Computed values

[r²SCAN+U+rVV10] Cr1 F7 W1 (P-1): volume = 12.9 Å³/atom
[r²SCAN] Mo1 N2 Ni1 (P6_3/mmc): volume = 9.4 Å³/atom
[r²SCAN] Ga1 In1 N2 (Pna2_1): volume = 13.3 Å³/atom
[r²SCAN+rVV10] Pd2Hg3 (I4/mmm): volume = 18.3 Å³/atom
[r²SCAN] Ag3 Hf1 O5 Rh1 (C2/m): volume = 13.9 Å³/atom
[r²SCAN+U] AuHfTiO5 (P21/c): volume = 12.4 Å³/atom
[r²SCAN] Cs1 Ni1 O2 (I-42d): volume = 17.5 Å³/atom
[HSE06] Cu1 Mg4 O10 V2 (P1): volume = 10.9 Å³/atom
[r²SCAN] O5 Sc2 W1 (Pbca): volume = 11.2 Å³/atom
[r²SCAN+rVV10] Cr4 K4 Se1 Te7 (R3m): volume = 28.3 Å³/atom
[r²SCAN] Hf1 V2 (I4_1/amd), spin-paired calculation: volume = 16.2 Å³/atom; vs measured: Hf1 V2 (Fd-3m): volume 16.80 Å³/atom (diffraction)
[r²SCAN] Ge3 N4 Y2 (P2_1): volume = 15.8 Å³/atom
[r²SCAN+U] CuPd2O3 (Cmme): volume = 11.9 Å³/atom
[r²SCAN] ZnMn2S3 (Cmc21): volume = 20.8 Å³/atom
[r²SCAN+U] Sc3MoO6 (Ia-3): volume = 12.0 Å³/atom
[r²SCAN+rVV10] Ga1 Sb1 Si1 (R-3m): volume = 25.5 Å³/atom